Simulation summary

formula & symmetry & method & result & measured \\
\hline
cotunnite-type calcium fluoride & - & Boltzmann equation in r2SCAN & share of the lattice thermal conductivity that is tunnelling between modes at 300 K by the Boltzmann equation in r2SCAN 23.42 %; ratio of the best direction's lattice thermal conductivity to the worst's at 300 K by the Boltzmann equation in r2SCAN 1.07; lattice thermal conductivity in its worst direction at 300 K by the Boltzmann equation in r2SCAN 2.72 W/(m K); mean width of the phonons, as a share of their frequency, at 300 K by the Boltzmann equation in r2SCAN 4.57 %; mean lattice thermal conductivity at 300 K by the Boltzmann equation in r2SCAN 2.83 W/(m K); mean lattice thermal conductivity in r2SCAN at 300 K in grains of 20 nm 2.21 W/(m K) & CaF2 (Fm-3m): thermal conductivity 10 W/(m K) (295 K) \\
orthorhombic magnesium germanium nitride & #33 & Boltzmann equation in r2SCAN & share of the lattice thermal conductivity that is tunnelling between modes at 300 K by the Boltzmann equation in r2SCAN 0.40 %; ratio of the best direction's lattice thermal conductivity to the worst's at 300 K by the Boltzmann equation in r2SCAN 1.08; lattice thermal conductivity in r2SCAN at 300 K in the worst direction 62.6 W/(m K); mean width of the phonons, as a share of their frequency, at 300 K by the Boltzmann equation in r2SCAN 0.41 %; mean lattice thermal conductivity at 300 K by the Boltzmann equation in r2SCAN 65.40 W/(m K) & - \\
YCrB$_{4}$ & #55 & Boltzmann equation in r2SCAN & share of the lattice thermal conductivity that is tunnelling between modes at 300 K by the Boltzmann equation in r2SCAN 0.75 %; mean width of the phonons, as a share of their frequency, at 300 K by the Boltzmann equation in r2SCAN 0.31 % & - \\
BaTm2O4 & Cmcm & Boltzmann equation in r2SCAN & share of the lattice thermal conductivity that is tunnelling between modes at 300 K by the Boltzmann equation in r2SCAN 4.50 %; ratio of the best direction's lattice thermal conductivity to the worst's at 300 K by the Boltzmann equation in r2SCAN 1.67; lattice thermal conductivity in its worst direction at 300 K by the Boltzmann equation in r2SCAN 6.18 W/(m K); mean width of the phonons, as a share of their frequency, at 300 K by the Boltzmann equation in r2SCAN 2.27 %; mean lattice thermal conductivity at 300 K by the Boltzmann equation in r2SCAN 7.65 W/(m K); mean lattice thermal conductivity in r2SCAN at 300 K in grains of 20 nm 3.45 W/(m K) & - \\
Ba$_{3}$(BO$_{3}$)As & #194 & Boltzmann equation in r2SCAN & share of the lattice thermal conductivity that is tunnelling between modes at 300 K by the Boltzmann equation in r2SCAN 7.96 %; ratio of the lattice thermal conductivity in r2SCAN at 300 K in the best direction to that in the worst 1.38; mean width of the phonons, as a share of their frequency, in r2SCAN at 300 K 3.5 % & - \\
cubic magnesium germanide & - & Boltzmann equation in r2SCAN & share of the lattice thermal conductivity that is tunnelling between modes at 300 K by the Boltzmann equation in r2SCAN 2.10 %; ratio of the best direction's lattice thermal conductivity to the worst's at 300 K by the Boltzmann equation in r2SCAN 1.00; lattice thermal conductivity in its worst direction at 300 K by the Boltzmann equation in r2SCAN 10.14 W/(m K); mean width of the phonons, as a share of their frequency, in r2SCAN at 300 K 1.1 %; mean lattice thermal conductivity in r2SCAN at 300 K 10.14 W/(m K) & thermal conductivity 0.0628 W/(cm K) \\
pyrochlore Sm$_{2}$Pt$_{2}$O$_{7}$ & - & Boltzmann equation in r2SCAN & share of the lattice thermal conductivity that is tunnelling between modes at 300 K by the Boltzmann equation in r2SCAN 2.47 %; ratio of the best direction's lattice thermal conductivity to the worst's at 300 K by the Boltzmann equation in r2SCAN 1.00; lattice thermal conductivity in its worst direction at 300 K by the Boltzmann equation in r2SCAN 16.30 W/(m K); mean width of the phonons, as a share of their frequency, in r2SCAN at 300 K 1.4 %; mean lattice thermal conductivity in r2SCAN at 300 K 16.3 W/(m K) & - \\
PrGaTe2 & P21/m & Boltzmann equation in r2SCAN+rVV10 & share of the lattice thermal conductivity that is tunnelling between modes at 300 K by the Boltzmann equation in r2SCAN 14.57 %; ratio of the best direction's lattice thermal conductivity to the worst's at 300 K by the Boltzmann equation in r2SCAN 1.17; lattice thermal conductivity in its worst direction at 300 K by the Boltzmann equation in r2SCAN 1.04 W/(m K); mean width of the phonons, as a share of their frequency, at 300 K by the Boltzmann equation in r2SCAN 7.17 %; mean lattice thermal conductivity in r2SCAN with dispersion forces at 300 K 1.14 W/(m K) & - \\
K2SiAs2 & Ibam & Boltzmann equation in r2SCAN & share of the lattice thermal conductivity that is tunnelling between modes at 300 K by the Boltzmann equation in r2SCAN 6.96 %; ratio of the best direction's lattice thermal conductivity to the worst's at 300 K by the Boltzmann equation in r2SCAN 3.23; lattice thermal conductivity in its worst direction at 300 K by the Boltzmann equation in r2SCAN 0.86 W/(m K); mean width of the phonons, as a share of their frequency, at 300 K by the Boltzmann equation in r2SCAN 2.66 %; mean lattice thermal conductivity at 300 K by the Boltzmann equation in r2SCAN 1.59 W/(m K); mean lattice thermal conductivity in r2SCAN at 300 K in grains of 50 nm 1.1 W/(m K) & - \\
Sr$_{5}$Si$_{2}$N$_{6}$ & #15 & Boltzmann equation in r2SCAN & share of the lattice thermal conductivity that is tunnelling between modes at 300 K by the Boltzmann equation in r2SCAN 20.01 %; ratio of the best direction's lattice thermal conductivity to the worst's at 300 K by the Boltzmann equation in r2SCAN 1.30; lattice thermal conductivity in its worst direction at 300 K by the Boltzmann equation in r2SCAN 1.49 W/(m K); mean width of the phonons, as a share of their frequency, in r2SCAN at 300 K 2.4 %; mean lattice thermal conductivity at 300 K by the Boltzmann equation in r2SCAN 1.67 W/(m K) & - \\
La$_{3}$YO$_{6}$ & #148 & Boltzmann equation in r2SCAN & share of the lattice thermal conductivity that is tunnelling between modes at 300 K by the Boltzmann equation in r2SCAN 5.74 %; ratio of the best direction's lattice thermal conductivity to the worst's at 300 K by the Boltzmann equation in r2SCAN 1.16; lattice thermal conductivity in its worst direction at 300 K by the Boltzmann equation in r2SCAN 6.59 W/(m K); mean width of the phonons, as a share of their frequency, at 300 K by the Boltzmann equation in r2SCAN 2.21 %; mean lattice thermal conductivity in r2SCAN at 300 K 7.28 W/(m K) & - \\
Rh$_{3}$Si$_{5}$ & #14 & Boltzmann equation in r2SCAN & share of the lattice thermal conductivity that is tunnelling between modes at 300 K by the Boltzmann equation in r2SCAN 5.64 %; mean width of the phonons, as a share of their frequency, at 300 K by the Boltzmann equation in r2SCAN 0.75 % & - \\
ZnGeAsP & #24 & Boltzmann equation in r2SCAN & share of the lattice thermal conductivity that is tunnelling between modes at 300 K by the Boltzmann equation in r2SCAN 0.43 %; ratio of the best direction's lattice thermal conductivity to the worst's at 300 K by the Boltzmann equation in r2SCAN 1.05; lattice thermal conductivity in its worst direction at 300 K by the Boltzmann equation in r2SCAN 22.28 W/(m K); mean width of the phonons, as a share of their frequency, at 300 K by the Boltzmann equation in r2SCAN 0.74 %; mean lattice thermal conductivity in r2SCAN at 300 K 22.7 W/(m K) & - \\
TlTaSe$_{3}$ & #62 & Boltzmann equation in r2SCAN+rVV10 & share of the lattice thermal conductivity that is tunnelling between modes at 300 K by the Boltzmann equation in r2SCAN 22.00 %; ratio of the best direction's lattice thermal conductivity to the worst's at 300 K by the Boltzmann equation in r2SCAN 5.61; lattice thermal conductivity in its worst direction at 300 K by the Boltzmann equation in r2SCAN 0.31 W/(m K); mean width of the phonons, as a share of their frequency, at 300 K by the Boltzmann equation in r2SCAN 6.40 %; mean lattice thermal conductivity at 300 K by the Boltzmann equation in r2SCAN 0.80 W/(m K) & - \\
ilmenite-type zinc metatitanate & #148 & Boltzmann equation in r2SCAN+rVV10 & share of the lattice thermal conductivity that is tunnelling between modes at 300 K by the Boltzmann equation in r2SCAN 7.68 %; ratio of the best direction's lattice thermal conductivity to the worst's at 300 K by the Boltzmann equation in r2SCAN 1.20; lattice thermal conductivity in its worst direction at 300 K by the Boltzmann equation in r2SCAN 6.10 W/(m K); mean width of the phonons, as a share of their frequency, at 300 K by the Boltzmann equation in r2SCAN 2.92 %; mean lattice thermal conductivity at 300 K by the Boltzmann equation in r2SCAN 6.89 W/(m K); mean lattice thermal conductivity in r2SCAN with dispersion forces at 300 K in grains of 20 nm 3.09 W/(m K) & - \\
SrCaSi & #62 & Boltzmann equation in r2SCAN & share of the lattice thermal conductivity that is tunnelling between modes at 300 K by the Boltzmann equation in r2SCAN 6.00 %; ratio of the lattice thermal conductivity in r2SCAN at 300 K in the best direction to that in the worst 1.1; lattice thermal conductivity in r2SCAN at 300 K in the worst direction 2.35 W/(m K); mean width of the phonons, as a share of their frequency, in r2SCAN at 300 K 1.7 %; mean lattice thermal conductivity at 300 K by the Boltzmann equation in r2SCAN 2.48 W/(m K) & - \\